First-principles data

According to revPBE, a L12 Fe3Ni(111) slab in Pm-3m (8.1 Å thick) (remark: doubtful: it includes the strain energy of another functional's geometry) has a surface energy per unit area of 1.88 J m⁻².

At the SevenNet-0 (machine-learned potential) level, MgAl2O4 spinel in Fd-3m shows a volume per atom of 9.7 Å³/atom. Experimentally, MgAl2O4 (Fd-3m) has a volume of 9.42 Å³/atom (diffraction).

At the HSE level, neutral copper at an interstitial site in Ba2O3Sr in P-3m1 (simulation box of 24 atoms) shows a computed largest energy gap near the Fermi level of 3.132 eV and a computed occupied-unoccupied gap of 0.000 eV.

According to MACE-MPA-0 (machine-learned potential), O6RuSr2Ti in I4/m has a heat of formation of -2.62 eV/atom.

At the r²SCAN level, LiPSe2 in C2/m shows a computed electronic band gap of 0.23 eV.

According to TPSS, a two-dimensional crystal of BiI2LaO2 (remark: doubtful) has an E_vac − E_CBM of 4.81 eV.

According to GGA-PBEsol, a neutral gallium vacancy (site 2 of 2) in ordered In0.5Ga0.5N in P3m1 (32-atom supercell, +2.4% in-plane biaxial strain, (0001)-oriented in the ordered crystal's frame, pure-element reservoirs) has a formation energy E_f of 6.81 eV.

At the r²SCAN level, a BiMg2(010) slab in Amm2 (3.5 Å thick) shows an E_vac − E_CBM of 3.81 eV.

According to GGA-PBEsol, neutral antisite tantalum on the lithium sublattice in ferroelectric lithium tantalate (simulation box of 40 atoms) has a mean radial shift ⟨Δr⟩ of the defect's first neighbours (negative if inward) of 0.006 angstrom and a greatest distance moved by any host atom of 0.177 angstrom.

According to PET-OMat-S (machine-learned potential), the (100) surface of ZrVNi4 in C2/m (3.9 Å film) has a surface energy per unit area of 2.19 J m⁻².

According to GGA-PBEsol, ordered Ga0.6Al0.4As0.2Sb0.8 in Cm has a bulk modulus of 56 GPa.

According to GGA-PBEsol, a neutral magnesium vacancy in AlInMgO4 in Imma (28-atom supercell, elemental reference states) has a formation energy E_f of 8.54 eV.

According to GGA-PBE, ordered Ge0.5Sn0.5O2 in C2 has a volume per atom of 20.8 Å³/atom.

At the GGA-PBEsol level, the (11-20) surface of NaCrSe2 in R-3m (3.7 Å film) shows a surface energy per unit area of 0.52 J m⁻².

According to r²SCAN+D3(BJ), a selenium atom occupying an iodine lattice site in AgIO4 in I-42m (substituted fraction x = 1/4) (remark: doubtful) has a net spin magnetic moment per cell of 0.999 μ_B and a max. atomic spin moment m_s of 0.174 μ_B.

At the MACE-MPA-0 (machine-learned potential) level, MnTe2Zn in P-3m1 shows a C44 of 8.26 GPa.

According to GGA-PBEsol, HfN6Ti2Zr3 in P-3m1 has an a-axis length of 3.139 angstrom and a cell length c of 15.35 angstrom.

According to GGA-PBE, a (0001) thin film of aluminum nitride (with a thickness of about 15 Å) has a computed electronic band gap of 3.22 eV.

At the HSE level, the (001) surface plane of hübnerite (manganese tungstate) (10.0 Å thick) shows a net magnetic moment μ of 0.83 μB/atom.

At the GGA-PBEsol level, ordered Mg0.5Zn0.5O in C2/m shows a volume per atom of 9.5 Å³/atom.

According to GGA-PBEsol, a nitrogen atom occupying a carbon lattice site in zirconium carbosulfide MAX phase in P63/mmc (x_N = 12.5%) has a DOS within ~0.4 eV of E_F of 0.266 states/eV per atom.

According to GGA-PBEsol, Sn substituting for Ga (site 1 of 2) in Ga2InBAs4 in Pm (1 in 8) has a computed occupied-unoccupied gap of 0.000 eV.

According to r²SCAN, Sc6AlIn3N10 in Amm2 has a m_e* of 0.33 m_e.

According to DFT-LDA, a two-dimensional crystal of antimony trisulfide in P-3m1 (2 ML) has a m_e* of 0.14 m_e.

At the GGA-PBE level, the neutral nitrogen self-interstitial in gallium nitride (biaxially strained by +3.6% in the (0001) plane, cell of 36 atoms) shows a net spin magnetic moment per cell of 1 μ_B and a max. atomic spin moment m_s of 0.277 μ_B.

At the MACE-MPA-0 (machine-learned potential) level, AlInO3 in R3m shows a modulus of rigidity (Hill average) of 83.61 GPa, a Hill Young's modulus E_H of 216.9 GPa, a C11 of 273.8 GPa, a C12 of 142.8 GPa, a C13 of 116.7 GPa and a C33 of 305.5 GPa.

At the r²SCAN level, a neutral gallium vacancy in a sheet of ordered In0.5Ga0.5Se (simulation box of 48 atoms) shows a work function of 5.65 eV.

At the GGA-PBE level, a neutral lithium vacancy (next to 5 Li and 3 Sn) in Li5Sn2 in R-3m (in the tin-rich limit, using a cell of 28 atoms) (remark: doubtful) shows a formation energy E_f of 0.34 eV.

According to GGA-PBEsol, ordered Si0.5Ge0.5 in Pmma has a volume per atom of 21.4 Å³/atom.

According to DFT-LDA, AlAs3Ga3In2P3 in P1 has a computed electronic band gap of 0.89 eV.

According to GGA-PBEsol, a silver(111) slab (21.5 Å thick) (remark: doubtful: the differences between the cells may be largely numerical noise or rounding) has a DOS within ~0.2 eV of E_F of 0.294 states/eV per atom.

According to DFT-LDA, a neutral oxygen vacancy (site 3 of 4) in ordered Ba0.5Sr0.5TiO3 in Cm (30-atom supercell, elemental reference states) has a formation energy E_f of 5.60 eV.